At the PBEsol level, NbW2MoSi8 (010) (space group Cmmm, no. 65) (4.0 Å thin film) shows a WF of 4.47 eV.
According to PBE, a (111)-oriented film of gold (Au) (approximately 7 Å thick, with Pt on the outermost Au sites) (remark: doubtful) has a WF of 5.87 eV.
According to optB86b-vdW, the (11-20) surface of NiCu (space group P-6m2) (8.6 Å film) (remark: doubtful) has a WF of 4.74 eV.
According to PBEsol, the (110) surface of Ti2CN (space group P4/mmm) (8.5 Å film) has a WF of 3.57 eV.
At the LDA level, the (0001) surface of Li3Al2 (space group R-3m) (9.4 Å film) shows a WF of 4.03 eV.
According to PW91, the (0001) surface of 4H-Ag (space group P63/mmc) (11.8 Å film) has a WF of 4.55 eV. In the lab, Ag (Fm-3m) shows a work function of 4.3 eV (approximate).
According to r²SCAN, TiTaCN (11-20) (space group R3m, no. 160) (4.6 Å thin film) has a WF of 3.81 eV.
At the r²SCAN level, TaW6 (001) (space group C2/m, no. 12) (21.1 Å thin film) shows a WF of 4.07 eV.
According to PBE, a (10-10)-oriented film of MnZnTe2 (approximately 11 Å thick, with Se on the outermost Te sites) has a WF of 4.95 eV.
At the PBEsol level, HfSnO4 (010) (space group Cmmm, no. 65) (3.4 Å thin film) shows a WF of 5.93 eV.
According to r²SCAN+rVV10, the (001) facet of tricobalt boride (Co3B) (space group Pnma, no. 62) (6.5 Å thin film) (remark: doubtful) has a WF of 4.94 eV.
According to PBE, NaAgCo2O4 (010) (space group C2/m, no. 12) (7.2 Å thin film) has a WF of 3.70 eV.
At the PBEsol level, C40 chromium disilicide (0001) (10.5 Å thin film) (remark: doubtful) shows a WF of 4.33 eV. In the lab, CrSi2 (C40, P6222) shows a work function of 3.9 eV.
At the PBEsol level, W2Mo3 (110) (space group C2/m, no. 12) (12.6 Å thin film) shows a WF of 4.44 eV.
At the PBE level, ScTaPd2Sn2 (11-20) (space group R3m, no. 160) (6.7 Å thin film) shows a WF of 4.29 eV.
At the vdW-DF-cx level, a sheet of graphite (C) (space group P63/mmc) (2 layers) (remark: doubtful) shows a WF of 4.58 eV. In the lab, C (graphene, P63/mmc) shows a work function of 4.6 eV (monolayer).
According to PBEsol, CrB-type calcium monosilicide (001) (7.7 Å thin film) has a WF of 3.49 eV.
At the PBE level, CoCu (001) (space group P2/m, no. 10) (18.2 Å thin film) shows a WF of 4.75 eV.
At the PBE level, the (100) surface of SrAl4 (space group I4/mmm) (6.6 Å film) shows a WF of 3.46 eV. When SrAl4 (body-centred tetragonal, I4/mmm) is measured, the work function is 3.05 eV (film, (001) face, UPS secondary electron cutoff).
At the r²SCAN+rVV10 level, a 2D sheet of tantalum disulphide (TaS2) (space group R-3m, no. 166) (number of layers: 2) shows a WF of 5.16 eV. Measurements on TaS2 (P63/mmc) find a work function of 5.6 eV.
At the r²SCAN level, the (11-20) facet of disilver monofluoride (Ag2F) (space group P-3m1, no. 164) (7.2 Å thin film) shows a WF of 4.15 eV.
At the LDA level, fcc nickel (111) (5.9 Å thin film) shows a WF of 5.49 eV. As measured, it has a work function of 5.22 eV (fcc, single crystal, (111) face, thermionic emission).
According to LDA, Pt2CdSn (11-20) (space group P-6m2, no. 187) (4.1 Å thin film) has a WF of 4.81 eV.
At the PBEsol level, OsRuB4 (110) (space group Pmm2, no. 25) (12.2 Å thin film) shows a WF of 5.47 eV.
According to PBEsol, the (001) surface of MnRuP2 (space group P21/m) (12.0 Å film) (remark: doubtful) has a WF of 5.14 eV.
According to PBE, a (001) film of ZrC (about 9 Å thick) has a WF of 3.92 eV.
According to revPBE, HfIrSi2 (100) (space group Pmn21, no. 31) (4.0 Å thin film) has a WF of 4.41 eV.
According to LDA, HfTiN2 (001) (space group Pmmn, no. 59) (10.5 Å thin film) has a WF of 3.26 eV.
At the PBE+D4 level, the (110) surface of Li3Ag (space group Fm-3m) (11.3 Å film) shows a WF of 3.27 eV.
According to SCAN, the (001) facet of gallium bismide (GaBi) (space group P4/nmm, no. 129) (4.7 Å thin film) has a WF of 4.94 eV.
According to PBEsol, a (100)-oriented film of Tl2PbSnTe4 (film thickness ca. 7 Å, {0001} surface in the underlying hexagonal setting, Rb substitution at the outermost Tl positions) has a WF of 1.70 eV.
At the PBE level, HfZrNiP (010) (space group P21/m, no. 11) (5.4 Å thin film) shows a WF of 3.56 eV.